SevenNet-0 (machine-learned potential) gives Rb2Cs2OIBr in I4mm a volume per atom of 42.4 Å^3/atom. r²SCAN predicts that KTl2InBr4 in P2/m (remark: doubtful) has an electron band mass of 0.35 mₑ. SevenNet-0 (machine-learned potential) predicts that beta-Co2As2O7 in C2/m (at 15 GPa) has a minimum optical phonon frequency ω_min at the Γ point (imaginary modes negative) of -126.7 cm⁻¹. PET-OMat-S (machine-learned potential) predicts that GaBiS2 (gallium bismuth sulfide) in P2/c has a minimum optical phonon frequency ω_min at the Γ point (imaginary modes negative) of 33.48 cm⁻¹. HISS gives the Mo-Cu-Ni compound Mo2CuNi in Pmm2 (remark: without LO-TO splitting) an ω_max(Γ) of 275 cm⁻¹. PET-MAD-S 1.6 (machine-learned potential) predicts that TiHf3CN3 in Immm has a G_Hill of 153.9 GPa, a polycrystalline Young's modulus (Hill) of 379.4 GPa, an isotropic Poisson ratio (VRH) of 0.233, a polycrystalline longitudinal sound velocity of 6.168 km/s, a polycrystalline transverse sound velocity of 3.641 km/s and a Debye temperature ΘD from the average sound velocity of 533.7 K. PBEsol gives the Nb-Zn-Ga compound Nb2ZnGa5 in Cmmm a minimum optical phonon frequency ω_min at the Γ point (imaginary modes negative) of 75.88 cm⁻¹. r²SCAN gives dinickel boride (Ni2B) in I4/mcm (3 GPa) an average DOS within approximately ±0.2 eV of the Fermi level of 0.573 states/eV per atom. r²SCAN predicts that Sc3PtZn3Si2 (scandium platinum zinc silicide) in P-62m has an E_form of -0.82 eV atom⁻¹. PBEsol predicts that B3N2As in I-4m2 (+0.75% [110] uniaxial strain) has a strain energy Es of 0.583 meV per atom and a uniaxial tensile stress (negative in compression) of 3.275 GPa. r²SCAN gives Mg3CdS2Te2 in Pm a minimum optical phonon frequency ω_min at the Γ point (imaginary modes negative) of 43.63 cm⁻¹. r²SCAN gives pyrochlore V2Lu2O7 in Fd-3m (-1.2% [110] uniaxial strain) an average DOS within approximately ±0.4 eV of the Fermi level of 0.217 states/eV per atom, a spin polarization near the Fermi level of 99.97 %, a maximum local spin moment of 0.886 Bohr magnetons, a strain energy Es of 1.233 meV per atom and a uniaxial tensile stress (negative in compression) of -3.009 GPa. Experiment gives unstrained V2Lu2O7 (Fd-3m) an ordered moment of 0.95 μB (powder, for V, 5 K, SQUID saturation moment per V).